DFT results

Crystal & Space group & Case & measured & Functional & Calculated bandgap energy [eV] \\
\hline
AgCuZnSiTe4 & Pc & - & - & DFT-HSE06 & 1.15 \\
Al1 As2 Cs1 Li2 & Ibam & - & - & r²SCAN+rVV10 & 1.78 \\
Cs1 F2 Nb1 O5 W1 & P1 & - & - & DFT-HSE06 & 4.19 \\
As3 Ba8 K4 O4 Sb1 & P1 & - & - & DFT-HSE06 & 1.85 \\
RbGeI2Cl & Cm & - & - & G0W0 with spin-orbit coupling & 1.26 \\
Y15AuTi15MoO56 & R-3m & - & - & DFT-HSE06 & 1.85 \\
Cu16 O32 W1 Y7 & P1 & - & - & r²SCAN+U & 0.20 \\
F1 Li2 Na1 S1 & P6$_{3}$/mmc & - & - & DFT-HSE06 & 4.47 \\
Ag2 Ge1 Mg29 O32 & Cmmm & - & - & DFT-HSE06 & 3.52 \\
Al1 Na1 S1 Se2 Si1 Te1 & P1 & - & - & r²SCAN+rVV10 & 2.31 \\
Ruddlesden-Popper Ba2PbO4 & I4/mmm & - & band gap = 1.7 eV (tetragonal, powder) & DFT-HSE06 & 2.54 \\
N31 Zr24 & R3 & - & - & DFT-r2SCAN & 0.00 \\
LiAlSi2N4 & Pc & - & - & DFT-HSE06 & 6.04 \\
Cs2MgCd2Te4 & Ibam & - & - & DFT-HSE06 & 2.79 \\
Ba1 Sn12 Te13 & R$\bar{3}$ & - & - & DFT-HSE06 & 0.54 \\
Sr3ScAlN4 & Pnna & - & - & DFT-HSE06 & 2.67 \\
rosiaite (lead metaantimonate) & - & - & optical gap = 3.54 eV (taking the edge as indirect, at an unstated temperature, by diffuse reflectance, on a powder) & DFT-HSE06 & 3.32 \\
Hf1 O24 Sc15 & R$\bar{3}$ & - & - & DFT-r2SCAN & 0.00 \\
Ba4 Mn4 O28 P7 Sb1 & P1 & - & - & r²SCAN+U & 2.65 \\
Bi4 O11 Rb2 & C2/m & - & - & DFT-HSE06 & 1.73 \\
Cd3 N4 W1 & I$\bar{4}$2m & - & - & DFT-r2SCAN & 1.29 \\
Bi18 Cs1 N18 Zr27 & P3m1 & - & - & DFT-r2SCAN & 0.00 \\
Ba1 Cu1 P1 & Pnma & - & - & DD-r²SCANH with spin-orbit coupling & 1.65 \\
GaAl4As5 & I-4 & start: r²SCAN & - & GW (G0W0@r²SCAN) & 2.41 \\